formula, space group, system, functional, remark, top optical phonon [cm⁻¹], measured
monoclinic LaHgHfSb₃, P2₁/m, -, DFT (PBEsol), without LO-TO splitting, 162, -
Tl4InBr3I2, C2/m, -, DFT (r2SCAN), without LO-TO splitting, 93, -
chalcopyrite CdGeAs₂, -, -, DFT (LDA), without LO-TO splitting, 265, highest zone-centre phonon 273.7 cm⁻¹ (room-temperature micro-Raman)
cubic HfAuLi₂, F-43m, in the unit cell of HfAuZn₂, SevenNet-l3i5 (machine-learned potential), without LO-TO splitting, 310, -
H2AlCl5, P1, -, r2SCAN+D3(BJ), without LO-TO splitting, 2805, -
tetragonal NbZnPt₂, P4/mmm, -, hybrid DFT (HSE06), without LO-TO splitting, 228, -
cubic Y₃ScO, Pm-3m, -, WC, without LO-TO splitting, 327, -
Sn4SSeTe2, R-3m, on the lattice of Pb4SSeTe2, DFT (LDA), without LO-TO splitting, 180, -
cubic BNbO₄, F-43m, -, MACE-MPA-0 (machine-learned potential), without LO-TO splitting, 1034, -
trigonal ordered AgGa₀.₅In₀.₅O₂, P-3m1, -, PET-MAD-S 1.6 (machine-learned potential), without LO-TO splitting, 657, -
chalcopyrite CuGaSe₂, -, "(100) biaxial strain, ε = -0.5%", HISS, without LO-TO splitting, 259, unstrained CuGaSe2 (I-42d): highest zone-centre phonon 257 cm⁻¹ (polarised infrared reflectivity)
zinc-blende AlAs, F-43m, "(001) biaxial strain, ε = +0.75%", DFT (PBEsol), without LO-TO splitting, 351, "unstrained AlAs (zinc blende, F-43m): highest zone-centre phonon 363 cm⁻¹ (Raman)"
monoclinic SnPbGe₃Si₃, Pm, "(001) biaxial strain, ε = -2%", DFT (PBEsol), without LO-TO splitting, 398, -
tetragonal RbIF, I4/mmm, in the unit cell of CsIF, DFT (PBEsol), without LO-TO splitting, 251, -
L12 Ni₃Sn, -, -, HISS, without LO-TO splitting, 264, -
tetragonal ordered Mg₀.₅Cd₀.₂₅Zn₀.₂₅O, I-42m, -, DFT (r2SCAN), without LO-TO splitting, 532, -
Ba2CuO3, Immm, -1.5% biaxial strain in the (001) plane, DFT (PBEsol), without LO-TO splitting, 450, -
SrCO3, R3m, "+2% uniaxial strain along [1-100], other dimensions held", MACE-MPA-0 (machine-learned potential), without LO-TO splitting, 1387, "unstrained SrCO3 (Pnma): highest zone-centre phonon 1546 cm⁻¹ (298 K, Raman spectroscopy)"
Ba3CuN2O, P4/mmm, -, DFT (LDA), without LO-TO splitting, 675, -
trigonal CsCu₃Se₂, P-3m1, -, DFT (PBEsol), without LO-TO splitting, 342, -
monoclinic Sr₃Ca₃Pt₃Ag₂Au, C2, "(100) biaxial strain, ε = +2.4%", PET-OMat-S (machine-learned potential), without LO-TO splitting, 167, -
monoclinic SnPbScI₇, Cm, -, DFT (PBEsol), without LO-TO splitting, 229, -
tetragonal Mg₂ZnN₂, I4/mmm, -2% [100] uniaxial strain, DFT (PBEsol), without LO-TO splitting, 717, -
Ba3PtO4, I4/mmm, "+1% biaxial strain in the (001) plane, other dimensions held", PET-OMat-S+D3(BJ) (machine-learned potential), without LO-TO splitting, 585, -
orthorhombic Rh₂PtCu₃, Amm2, "+4.5% shear, axes [100] and [010]", DFT (PBEsol), without LO-TO splitting, 248, -
tetragonal Y₂ZrO₃, I4/mmm, in the unit cell of Y₂ZrN₃, MACE-MPA-0 (machine-learned potential), without LO-TO splitting, 335, -
AuInPd2, P4/mmm, -, PET-OMat-S (machine-learned potential), without LO-TO splitting, 156, -
LaCu2Ga3, P6/mmm, -, DFT (LDA), without LO-TO splitting, 252, -
ZrSn3S3Se5, P3m1, -, r2SCAN+rVV10, without LO-TO splitting, 326, -
Zn2SnO4, I41/amd, at 9 GPa, DFT (PBEsol), without LO-TO splitting, 688, "Zn2SnO4 (inverse spinel, Fd-3m) at ambient pressure: highest zone-centre phonon 667 cm⁻¹ (ceramic, 300 K, Raman spectroscopy)"
InGa4PAs4, R3m, at 2 GPa, DFT (r2SCAN), without LO-TO splitting, 372, -
wurtzite-kesterite Cu₂ZnSiS₄, -, "+2.4% (100) biaxial strain, out-of-plane dimension fixed", DFT (PBEsol), without LO-TO splitting, 476, -